Computed values

[r²SCAN+rVV10] BaWC2 [Cmce, #64]: theoretical E_gap = 0.00 eV
[r²SCAN+rVV10] Si2Sb3 [P-1, #2]: theoretical E_gap = 0.00 eV
[DFT-HSE06] SrMn2N2 [I4/mmm, #139]: theoretical E_gap = 1.60 eV
[r²SCAN+U] SrTmCuFeO5 [P4mm] (remark: 4f levels left out): theoretical E_gap = 0.50 eV
[r²SCAN+rVV10] Sc4Ge4NO2F27 [P1, #1]: theoretical E_gap = 1.59 eV
[G0W0 with spin-orbit coupling] ordered GeSe0.5S0.5 [P21/m, #11]: theoretical E_gap = 1.71 eV [experimental value: GeSe0.5S0.5 (alloy, Pnma): band gap = 1.28 eV (optical absorption)]
[r²SCAN+rVV10] AlZr2Se6 [Pm, #6]: theoretical E_gap = 0.00 eV
[r²SCAN+rVV10] Mo3CoP4 [R-3m]: theoretical E_gap = 0.00 eV
[r²SCAN+U] YPtGaO5 [P212121]: theoretical E_gap = 2.29 eV
[DFT-HSE06] ZrF4 [Cmme, #67]: theoretical E_gap = 6.51 eV
[DFT-r2SCAN] Mn2Ir3B2 [Cmmm, #65]: theoretical E_gap = 0.00 eV
[r²SCAN+U+rVV10] GeW2O7 [Pnma, #62]: theoretical E_gap = 0.90 eV
[r²SCAN+rVV10] Ag2S2O5 [P21/c, #14]: theoretical E_gap = 2.34 eV
[DFT-HSE06] AcS2 [P21/c, #14]: theoretical E_gap = 1.78 eV
[HSE06+D3] TiW2O7 [P-1, #2]: theoretical E_gap = 0.14 eV
[DFT-r2SCAN] ZrSi6 [I41/amd, #141]: theoretical E_gap = 0.00 eV
[DFT-HSE06] RbSrI3 [Cmcm, #63]: theoretical E_gap = 4.84 eV
[DFT-r2SCAN] Zr6AlGe [P-6m2, #187]: theoretical E_gap = 0.00 eV
[DFT-HSE06] Sn2Si [C2221, #20]: theoretical E_gap = 1.33 eV
[HSEsol] Cs3Sb2I9 [P-3m1, #164]: theoretical E_gap = 1.82 eV [experimental value: band gap = 1.95 eV (layered polymorph, powder, UV-vis reflectance)]
[DFT-r2SCAN] Hf2GeN4 [Pnma]: theoretical E_gap = 0.68 eV
[DFT-HSE06] Si2N3H [P63/m]: theoretical E_gap = 3.67 eV
[DFT-HSE06] NbV7O8 [I-42m]: theoretical E_gap = 1.53 eV
[optB86b-vdW] rhombohedral BiAlO3 [R3c]: theoretical E_gap = 2.83 eV